r2SCAN+D3(BJ) predicts that GeSnS3Se in Pm, #6 (remark: doubtful) has an electron effective mass m* of 0.52 m_e. PET-OMAD-S (machine-learned potential) predicts that AgSnBi in F-43m has an atomic volume of 26.6 Å³ per atom. HSE06 gives TaGaP in P4/nmm a lowest zone-center optical phonon frequency (negative if imaginary) of 96.64 cm⁻¹. r²SCAN gives Pb2Si in I-4m2, #119 a lowest zone-center optical phonon frequency (negative if imaginary) of 14.55 cm⁻¹. HSE06 predicts that K2CuBi in Cmcm, #63 (remark: without LO-TO splitting) has a highest-frequency Γ mode without LO–TO splitting of 209 cm⁻¹. SCAN gives PtPdAgMg in Pmmm, #47 a mean density of states in a window of roughly ±0.2 eV centred on E_F of 0.370 states/eV per atom and an average Fermi velocity of 7.152 10⁵ m/s. As measured, K2NaAlF6 (Fm-3m) has a volume of 13.36 Å³/atom (diffraction). PBEsol gives K2NaAlF6 in Fm-3m an atomic volume of 13.4 Å³ per atom. r²SCAN predicts that TiNbGeC in P6_3mc, #186 has a bulk resistivity at room temperature of 27.0 μΩ cm.